Simulation summary

Sb6S2Se2Te5 (C2/m) was studied in rVV10 (remark: without LO-TO splitting), where its highest optical phonon frequency at Γ equals 225 cm^-1.
Within mBJ, TlHCl2 (R-3m) is found to have a computed direct gap E_g,dir of 5.972 eV.
Ba2PbF6 (Immm) (+0.8% biaxial strain in the (010) plane) was studied in optB88-vdW (remark: without LO-TO splitting), where its highest optical phonon frequency at Γ equals 314 cm^-1.
Within HSE, AgZnVO4 (I-4) (remark: without LO-TO splitting) is found to have a highest optical phonon frequency at Γ of 890 cm^-1.
Rh4As4Te3S (Cm) (on the lattice of Rh4As4Se3S) was studied in r²SCAN, where its computed bandgap equals 0.00 eV.
LaHfNO2 (I212121) was studied in GGA-PBEsol, where its computed bandgap equals 2.39 eV. When LaHfNO2 (Pnma) is measured, the band gap is 3.35 eV.
ScAgS2 (P-421m) was studied in DD-r2SCANH, where its computed direct gap E_g,dir equals 1.558 eV.
Within HSE, AuGaO2 (P63/mmc) is found to have a computed bandgap of 1.08 eV.